Simulation summary

When MoSi (Pm-3m, #221) is calculated with HSE06 hybrid DFT (remark: without LO-TO splitting), the maximum zone-center phonon frequency (no LO-TO splitting) is 281 1/cm.
When GaO (Imm2, #44) (+0.5% [010] uniaxial strain) is calculated with r2SCAN meta-GGA (remark: without LO-TO splitting), the maximum zone-center phonon frequency (no LO-TO splitting) is 646 1/cm.
We ran DFT (PBEsol) on At2Cl2Cs2Pb (I4/mmm, #139) (remark: without LO-TO splitting) and found that its maximum zone-center phonon frequency (no LO-TO splitting) is 132 1/cm.
We ran r2SCAN meta-GGA on Br6CdLi2Sn (R3, #146) (remark: without LO-TO splitting) and found that its maximum zone-center phonon frequency (no LO-TO splitting) is 228 1/cm.
When RhW (Pmma, #51) is calculated with HISS (remark: without LO-TO splitting), the maximum zone-center phonon frequency (no LO-TO splitting) is 226 1/cm.
We ran PET-OMat-S (machine-learned potential) on TiAl3-type Ga3Nb (+1.6% strain along the [001] axis, no transverse cell relaxation) (remark: without LO-TO splitting) and found that its maximum zone-center phonon frequency (no LO-TO splitting) is 233 1/cm.
When GaO3Sc (R-3c, #167) is calculated with HSE06 hybrid DFT (remark: without LO-TO splitting), the maximum zone-center phonon frequency (no LO-TO splitting) is 718 1/cm.
We ran DFT (PBEsol) on InGa3PSb2As (Pmm2) (-3% uniaxial strain along [001]) (remark: without LO-TO splitting) and found that its maximum zone-center phonon frequency (no LO-TO splitting) is 309 1/cm.
When AsIn4P2Sb (P-42m, #111) is calculated with DFT (PBEsol) (remark: without LO-TO splitting), the maximum zone-center phonon frequency (no LO-TO splitting) is 291 1/cm.
We ran DFT (PBEsol) on NbO (Pm-3m, #221) (+0.5% [111] uniaxial strain) (remark: without LO-TO splitting) and found that its maximum zone-center phonon frequency (no LO-TO splitting) is 506 1/cm.
When Pt2NiAl3 (R3m) (-0.5% biaxial strain in the (11-20) plane) is calculated with r2SCAN meta-GGA (remark: without LO-TO splitting), the maximum zone-center phonon frequency (no LO-TO splitting) is 325 1/cm.
When ZrCrAu8 (P4/m) (on the lattice of ZrTiAu8) is calculated with r2SCAN meta-GGA (remark: without LO-TO splitting), the maximum zone-center phonon frequency (no LO-TO splitting) is 179 1/cm.
We ran r2SCAN meta-GGA on ZrO2 (Pca21) (remark: without LO-TO splitting) and found that its maximum zone-center phonon frequency (no LO-TO splitting) is 724 1/cm. Experimentally, ZrO2 (monoclinic, P21/c) has a highest zone-centre phonon of 757 cm⁻¹ (highest Raman-active mode, Raman spectroscopy).
We ran DFT (PBEsol) on VNb6In (Pm-3) (remark: without LO-TO splitting) and found that its maximum zone-center phonon frequency (no LO-TO splitting) is 261 1/cm.
We ran MACE-MPA-0 (machine-learned potential) on Al2N4ScY (P4mm, #99) (remark: without LO-TO splitting) and found that its maximum zone-center phonon frequency (no LO-TO splitting) is 773 1/cm.
We ran HSE06 hybrid DFT on CaMg (Pm-3m, #221) (at the lattice parameters of CaZn) (remark: without LO-TO splitting) and found that its maximum zone-center phonon frequency (no LO-TO splitting) is 264 1/cm.
When ordered CdSe0.8Te0.2 (R3m, #160) is calculated with r2SCAN meta-GGA (remark: without LO-TO splitting), the maximum zone-center phonon frequency (no LO-TO splitting) is 196 1/cm.
We ran DFT-LDA on VCr2 (I4/mmm) (remark: without LO-TO splitting) and found that its maximum zone-center phonon frequency (no LO-TO splitting) is 367 1/cm.
We ran r2SCAN meta-GGA on NaSeTeY (I2_12_12_1, #24) (-1.6% biaxial strain parallel to (001)) (remark: without LO-TO splitting) and found that its maximum zone-center phonon frequency (no LO-TO splitting) is 226 1/cm.
We ran r2SCAN meta-GGA on Ca3WO6 (C2/m) (remark: without LO-TO splitting) and found that its maximum zone-center phonon frequency (no LO-TO splitting) is 825 1/cm. In experiments on Ca3WO6 (P21/c), the highest zone-centre phonon is 811 cm⁻¹ (powder, Raman).
When LuSbSe (I4/mmm, #139) is calculated with HSE06 hybrid DFT (remark: without LO-TO splitting), the maximum zone-center phonon frequency (no LO-TO splitting) is 170 1/cm.
We ran PET-OMat-S (machine-learned potential) on Sr2ZnCd3Ge2Si2 (C2) (remark: without LO-TO splitting) and found that its maximum zone-center phonon frequency (no LO-TO splitting) is 325 1/cm.
When HfO8Pb6 (Fm-3m, #225) is calculated with SevenNet-0 (machine-learned potential) (remark: without LO-TO splitting), the maximum zone-center phonon frequency (no LO-TO splitting) is 533 1/cm.
When PtS2SnTe2 (P2/m, #10) (-1.2% [100] uniaxial strain) is calculated with r2SCAN+D3(BJ) (remark: without LO-TO splitting), the maximum zone-center phonon frequency (no LO-TO splitting) is 314 1/cm.